Computed values

* Mn [R-3m], -2% biaxial strain in the (0001) plane: HSE06 atomic volume 9.9 Å^3/atom; vs experiment: unstrained Mn (I-43m): volume = 12.21 Å³/atom (298 K, diffraction)
* Heusler MnRh2Sn: PBEsol atomic volume 14.9 Å^3/atom; vs experiment: volume = 15.20 Å³/atom (diffraction)
* CuO [No. 131], -1.6% uniaxial strain parallel to [100]: LDA atomic volume 10.2 Å^3/atom; vs experiment: unstrained CuO (C2/c): volume = 10.13 Å³/atom (diffraction)
* KBiS2 [No. 164]: PET-MAD-S 1.6+D3(BJ) (machine-learned potential) atomic volume 27.0 Å^3/atom; vs experiment: KBiS2 (R-3m): volume = 27.18 Å³/atom (293 K, diffraction)
* Ta2WB6 [No. 166]: PBEsol atomic volume 8.9 Å^3/atom
* Cs2LiInF6 [No. 164]: optB88-vdW atomic volume 18.1 Å^3/atom
* Cd2ZnSTe2 [No. 8]: PBEsol atomic volume 28.6 Å^3/atom
* Cs3TaO2S2 [No. 44], pressurized to 1 GPa: r²SCAN atomic volume 32.1 Å^3/atom
* Hf2Mn3Ir [No. 166]: optPBE-vdW (remark: not the ground state; doubtful) atomic volume 15.1 Å^3/atom
* Na2PbBr4 [No. 65]: r²SCAN atomic volume 31.6 Å^3/atom
* LaScTa2O8 [No. 5], biaxially strained by -3% in the (100) plane: PET-MAD-S 1.6+D3(BJ) (machine-learned potential) atomic volume 11.8 Å^3/atom
* LaY2Sn [No. 123]: LDA atomic volume 27.7 Å^3/atom
* Na4CsI5 [Immm]: PET-MAD-S 1.6 (machine-learned potential) atomic volume 38.6 Å^3/atom
* RbHgAuS2 [No. 67]: vdW-DF-C09 (remark: doubtful: it relaxed to a cell whose proportions differ from the given one's by over 8%) atomic volume 25.2 Å^3/atom
* MgCd3Se2Te2 [No. 35]: PBEsol atomic volume 30.7 Å^3/atom
* Nb2MoAu [No. 123]: r²SCAN atomic volume 17.2 Å^3/atom
* In2Sb2SeSTe4 [No. 10]: rVV10 atomic volume 30.6 Å^3/atom
* Sc2InAl2N5 [R3m]: PBEsol atomic volume 10.3 Å^3/atom
* Hg2Zn4Se3Te3 [P3m1]: Stillinger-Weber (force field) atomic volume 27.1 Å^3/atom
* Na2SnTeO6 [R3]: r2SCAN+D3(BJ)-ATM atomic volume 12.8 Å^3/atom; vs experiment: Na2SnTeO6 (P21/c): volume = 11.35 Å³/atom (diffraction)
* PdNiGe [No. 129]: rev-vdW-DF2 atomic volume 13.9 Å^3/atom
* ordered Ge0.375Si0.625 [No. 121]: vdW-DF3-opt2 atomic volume 21.2 Å^3/atom
* Cu5InSb [No. 123]: HSE06 atomic volume 15.9 Å^3/atom
* Fe2Ta2Te5Se [No. 6]: rVV10 atomic volume 25.6 Å^3/atom
* Hg6S2Te3Se [P1]: PBEsol atomic volume 30.2 Å^3/atom
* antiperovskite Mn3InN [No. 221]: LDA atomic volume 10.9 Å^3/atom
* PdMn7 [No. 225], biaxially strained by -3% in the (001) plane: PBEsol (remark: doubtful) atomic volume 10.8 Å^3/atom
* BeHg3S4 [No. 121], biaxially strained by -1% in the (001) plane: HSE06 atomic volume 22.2 Å^3/atom
* MgBi2HfO6 [No. 146]: r2SCAN-L atomic volume 13.4 Å^3/atom
* TaIr2Ga [I4/mmm]: PET-OMat-S (machine-learned potential) atomic volume 15.3 Å^3/atom
* Ba3MoO6 [No. 12], biaxially strained by +1% in the (010) plane: r2SCAN+D3(BJ) atomic volume 16.9 Å^3/atom
* ScNi2Si [No. 194]: r2SCAN-L atomic volume 13.7 Å^3/atom